First-principles data

Ti2GeC MAX phase (space group P6_3/mmc, No. 194), (10-11) face
functional: r²SCAN
surface energy: 2.09 J/m2

Mg3ZnBeTe5 (space group P1, No. 1)
functional: r2SCAN+rVV10
density: 4.36 g/cm³
energy above competing phases: 26 meV/atom
cohesive energy: 3.13 eV/atom

LaNi4Ga (space group Cmmm, No. 65)
functional: r²SCAN
density: 8.43 g/cm³
energy above competing phases: -30 meV/atom
cohesive energy: 4.64 eV/atom
states at Fermi level: 0.38 per eV per atom

Mg30SiTe32 (space group Cm, No. 8), (100) face
functional: r2SCAN+rVV10
remark: may be polar
surface energy: 0.49 J/m2

Heusler Co2MnSi (space group Fm-3m), double counting: fixed, kelvin: 600
functional: r2SCAN+DMFT at 600 K with a fixed double counting
magnetic ions' share of the states at the poorer edge of the gap by DMFT, taken as 0 if there is no gap or a wide band sets it: 0.00 %

Sc2SnSe4 (space group Pnma)
functional: r2SCAN+rVV10
shear modulus: 30 GPa
Young's modulus: 75 GPa

arsenic(V) oxide (space group C2/c, No. 15)
functional: r2SCAN+rVV10
volume: 11.3 Å³/atom
experiment: As2O5 (P212121): volume = 12.07 Å³/atom (diffraction)

(H3O)HgF3 (space group R-3, No. 148), (0001) face
functional: r2SCAN+rVV10
semilocal ionisation energy: 8.26 eV
semilocal electron affinity: 5.41 eV

Co2Sb3As (space group P2_1, No. 4)
functional: r2SCAN+rVV10
magnetic moment: 0.00 μB/atom

trinickel diarsenide (space group Pnma, No. 62)
functional: GGA-PBEsol
volume: 12.8 Å³/atom

CsBiTe2 (space group P-3m1, No. 164)
functional: HSE06
calculated band gap: 1.38 eV

Nb3CuC2S2 (space group P3m1, No. 156)
functional: r²SCAN
formation energy: -0.78 eV/atom